First-principles data

1. CsThS₂F (space group P2₁/m, No. 11), (010) facet, 4.2 Å thin film: HSE calculated smallest direct gap 3.663 eV
2. MgSnZn₂O₄ (space group Cm, No. 8), (010) facet, 5.0 Å thin film: GGA-PBEsol calculated smallest direct gap 2.235 eV
3. monoclinic germanium oxide, (001) facet, 7.0 Å thin film: HISS calculated smallest direct gap 5.159 eV [expt.: bulk GeO2 (rutile, P42/mnm): band gap 4.68 eV]
4. Mg₂CdZn₂Te₅ (space group I4̄m2, No. 119): TM calculated smallest direct gap 1.586 eV
5. ZnInNO (space group Pmc2₁, No. 26): evGW0@r²SCAN calculated smallest direct gap 0.878 eV
6. 4H-cadmium(II) bromide, isolated sheet, 1 ML: evGW0@PBEsol calculated smallest direct gap 5.991 eV [expt.: bulk CdBr2 (R-3m): band gap 4.5 eV]
7. Sb₂SSeTe (space group C2/m, No. 12): HISS calculated smallest direct gap 0.221 eV
8. strontium metatantalate, slab cut parallel to the (010) plane, ca. 8 Å thick, in the ordered crystal's own setting: sX-LDA calculated smallest direct gap 4.955 eV
9. trimagnesium dinitride (space group P6₃/mmc, No. 194), (101̄0) facet, 6.0 Å thin film: r²SCAN calculated smallest direct gap 0.741 eV [expt.: bulk Mg3N2 (Ia-3): band gap 2.8 eV]
10. ordered Mg₀.₄Cd₀.₆Te (space group C2, No. 5): GGA-PBEsol calculated smallest direct gap 1.323 eV [expt.: Mg0.4Cd0.6Te (alloy, F-43m): band gap 2.35 eV (film, 5 K)]
11. BaPtTeO₆ (space group P312, No. 149): HISS calculated smallest direct gap 5.009 eV
12. TlAlPo₂ (space group I4/mcm, No. 140), (101) facet, 8.1 Å thin film: HSE calculated smallest direct gap 1.579 eV
13. Cd5SSeTe3 (space group Cm): r²SCAN calculated smallest direct gap 0.822 eV
14. Sc₂InN₃ (space group Pmmn, No. 59), (001) facet, 9.6 Å thin film: HSE calculated smallest direct gap 0.594 eV
15. Ba2InO3F (space group P4/nmm), (100) surface, 4.2 Å film: sX-LDA calculated smallest direct gap 2.929 eV
16. YAgS2, (001) film, about 12 Å thick (on the ordered crystal's own axes), with Se for the outermost S: HISS calculated smallest direct gap 3.240 eV
17. Cs2KI3 (space group P-3m1), (10-10) surface, 13.6 Å film: HSE calculated smallest direct gap 3.990 eV
18. Hf3Ti2S4Se6 (space group Cm), sheet, 2 layers: r²SCAN+D3(BJ) calculated smallest direct gap 0.365 eV
19. ordered In₀.₈Ga₀.₂As (space group I4̄m2, No. 119), (100) facet, 6.4 Å thin film: HSE calculated smallest direct gap 1.337 eV [expt.: In0.8Ga0.2As (alloy, zinc blende, F-43m): band gap 0.52 eV (film, 300 K, photoluminescence)]
20. InGaAl₃P₅ (space group R3m, No. 160): HSE03 calculated smallest direct gap 2.018 eV
21. ordered In₀.₂Ga₀.₈As (space group Cm, No. 8), (010) facet, 4.1 Å thin film: HSE12s calculated smallest direct gap 2.387 eV [expt.: In0.2Ga0.8As (alloy, F-43m): band gap 1.13 eV (film, 300 K, direct, epitaxial single crystal on (100) GaAs, n = 1e17 to 1e18 cm-3, electroreflectance)]
22. ilmenite-type SnTiO₃ (space group R3̄, No. 148): rVV10+U calculated smallest direct gap 1.879 eV
23. scrutinyite (lead(IV) oxide), (010) facet, 14.8 Å thin film: HSE calculated smallest direct gap 1.122 eV
24. VMoTaO₆ (space group P4̄2₁m, No. 113): HSE12 (remark: doubtful) calculated smallest direct gap 0.632 eV